Computed values

Within PBE, anti-NiAs-type niobium nitride (-2.4% biaxial strain parallel to (0001)) is found to have a computed band gap of 0.00 eV. When unstrained NbN (phase not stated) is measured, the band gap is 0 eV (a metal, no gap).

elpasolite cesium silver bismuth chloride was studied in HSE06@PBE, where its computed band gap equals 2.87 eV. Measurements on Cs2AgBiCl6 (Fm-3m) find a band gap of 2.77 eV (cubic double perovskite, powder, optical absorption).

Within GW (G₀W₀@PBE), antifluorite lithium telluride (Fm-3m) is found to have a computed band gap of 3.61 eV.

ordered Sc0.5In0.5N (P4/mmm) was studied in PBEsol, where its computed band gap equals 0.58 eV.

Within WC, Al2 Mo1 N2 Zr3 (P3m1) (with the lattice vectors of Ti3MoAl2N2) is found to have a computed band gap of 0.00 eV.

B1 lead sulfide was studied in GW (G₀W₀@PBE), where its computed band gap equals 0.76 eV. As measured, it has a band gap of 0.42 eV (300 K).

rock-salt strontium telluride (-3% [001] uniaxial strain) was studied in HSE06@PBE, where its computed band gap equals 2.29 eV. Measurements on unstrained SrTe (Fm-3m) find a smallest direct gap of 3.6 eV (optical spectroscopy).

Within PBEsol, sphalerite-type cadmium telluride is found to have a computed band gap of 0.62 eV. In the lab, CdTe (F-43m) shows a band gap of 1.43 eV (zincblende, 298 K).